Rb2BiO3 [C2, monoclinic] by r²SCAN → calculated energy gap 1.82 eV
trirutile CoTa2O6 by PBE → calculated energy gap 0.61 eV [expt.: band gap = 3.22 eV (trirutile, powder, UV-Vis diffuse reflectance)]
hexagonal P4O10 [R3c, rhombohedral] by r2SCAN+D4 → calculated energy gap 6.54 eV [expt.: P4O10 (amorphous): optical gap = 8.6 eV (UV absorption edge)]
BaLaScHfO6 [R3, rhombohedral] by r²SCAN → calculated energy gap 4.61 eV
defect chalcopyrite ZnIn2Te4 by HSE06 → calculated energy gap 1.69 eV [expt.: band gap = 1.4 eV (indirect, photoconductivity)]
TlBa2BiO6 [R-3] by r²SCAN → calculated energy gap 0.33 eV
NaSnAs [R3m, rhombohedral] by HSE06 → calculated energy gap 0.63 eV [expt.: NaSnAs (P63mc): band gap = 0.65 eV (powder, diffuse reflectance)]
Si3As4O12 [R3, rhombohedral] by r²SCAN → calculated energy gap 5.16 eV
CeMnRu2Si2 [Cmmm, orthorhombic] by r²SCAN → calculated energy gap 0.00 eV
ZnNiCo3O8 [P-1, triclinic] by r2SCAN+U → calculated energy gap 1.33 eV
AgAuO2 [P21/c] by HSE06 → calculated energy gap 1.87 eV
Cs3Co2O5 [Cm, monoclinic] by r2SCAN+U → calculated energy gap 1.64 eV
Li7Si2B3O12 [P-4] by HSE06 → calculated energy gap 7.66 eV
Rb7Br9 [P2/m, monoclinic], start: HSE06 by GW (G0W0@HSE06) → calculated energy gap 5.31 eV
MnSbF7 [Cmcm, orthorhombic] by r2SCAN+U → calculated energy gap 2.23 eV
Mg3FeH6 [P63/mmc] by HSE06 → calculated energy gap 1.09 eV
UO3 [P2/m, monoclinic] by HSE06 → calculated energy gap 3.57 eV [expt.: UO3 (phase not stated): band gap = 2.3 eV]
Yb2PtS4 [Cmmm] by r²SCAN → calculated energy gap 0.00 eV
MgB2O(OH)6 [P4_2/n, tetragonal] by r2SCAN+rVV10 → calculated energy gap 6.34 eV
B2O3 [Cc, monoclinic] by r²SCAN → calculated energy gap 7.05 eV [expt.: B2O3 (amorphous): optical gap = 7.2 eV]
LuHf3N5 [Cm, monoclinic] by HSE06 → calculated energy gap 2.49 eV
Li5CuO3 [Cmme, orthorhombic] by DD-r2SCANH with spin-orbit coupling → calculated energy gap 4.53 eV
ScZrNb [I4mm] by PBEsol → calculated energy gap 0.00 eV
L12 Pt3Ga by r²SCAN → calculated energy gap 0.00 eV